Computed values

InCu (P63/mmc, no. 194) by PET-OMat-S (machine-learned potential) -> volume 19.4 Å³/atom
Ir2B (P63/mmc, no. 194) by DFT (PBEsol) -> volume 11.7 Å³/atom
SrAuCuSi2 (I-4m2, no. 119), -1.6% strain applied along the [001] axis by PET-OMAD-S (machine-learned potential) -> volume 18.0 Å³/atom
In3Se2S2 (C2/m, no. 12) by r2SCAN meta-GGA -> volume 24.0 Å³/atom
rhombohedral BaTiO3 (R3m) by r2SCAN meta-GGA -> volume 13.0 Å³/atom; vs lab value: volume = 12.85 Å³/atom (diffraction)
ScInCO (R-3m, no. 166) by MACE-MPA-0 (machine-learned potential) -> volume 14.3 Å³/atom
L12 TiCo3, (110) in-plane biaxial strain of -1.2% by PET-OMat-S (machine-learned potential) -> volume 11.2 Å³/atom; vs lab value: unstrained TiCo3 (Pm-3m): volume = 11.80 Å³/atom (diffraction)
Sc5GaN6 (Cm, no. 8) by TM -> volume 14.0 Å³/atom
MgYAlPb2 (P3m1, no. 156) by r2SCAN meta-GGA -> volume 27.2 Å³/atom
fluorite-type SiO2 (Fm-3m, no. 225) by DFT (PBEsol) -> volume 7.8 Å³/atom; vs lab value: SiO2 (P3221): volume = 12.54 Å³/atom (diffraction)
Bi3AsS3Te3 (Pm, no. 6) by r²SCAN+D3(BJ) -> volume 29.0 Å³/atom
GeCu2O4 (Fddd, no. 70), (110) in-plane biaxial strain of +1% by DFT (PBEsol) (remark: doubtful: it relaxed to a cell whose proportions differ from the given one's by over 8%) -> volume 11.1 Å³/atom